Simulation summary

With vdW-DF2, we obtain for perovskite BaS$_3$Zr (Pnma, orthorhombic) an energy of formation of -2.1 eV/atom.

In experiments on GdPd (Cmcm), the formation enthalpy is -165.2 kJ/mol (powder, direct synthesis calorimetry). Calculations on GdPd (Cmcm) with rev-vdW-DF2 yield an energy of formation of -0.9 eV/atom.

In experiments on GeO2 (P3121), the formation enthalpy is -132.2 kcal/mol, or -1.911 eV/atom (hexagonal, 298 K). With PBE, we obtain for quartz-type GeO$_2$ an energy of formation of -1.6 eV/atom.

In experiments on Na2O (Fm-3m), the formation enthalpy is -414.22 kJ/mol (298.15 K). With optB86b-vdW, we obtain for antifluorite Na$_2$O an energy of formation of -1.3 eV/atom.

Measurements on Os2Y (P63/mmc) find a formation enthalpy of -74.4 kJ/mol, or -0.257 eV/atom (powder, direct synthesis calorimetry at 1473 K). With rev-vdW-DF2, we obtain for C14 Os$_2$Y (P6$_3$/mmc, hexagonal) an energy of formation of -0.3 eV/atom.

As measured, La3Ni (Pnma) has a formation enthalpy of -52.1 kJ/mol. Calculations on La3Ni (Pnma) with MS2 yield an energy of formation of -0.1 eV/atom.

In experiments on O10P4 (R3c), the formation enthalpy is -2984 kJ/mol (hexagonal, 298.15 K, relative to white P). With PBE, we obtain for hexagonal O$_{10}$P$_4$ (remark: it relaxed far from the starting structure) an energy of formation of -1.9 eV/atom.

In the lab, GaN (P63mc) shows a formation enthalpy of -37.7 kcal/mol, or -0.817 eV/atom (standard heat of formation extracted from N2 equilibrium pressure curve, equilibrium N2 pressure). Calculations on GaN with r2SCAN yield an energy of formation of -0.6 eV/atom.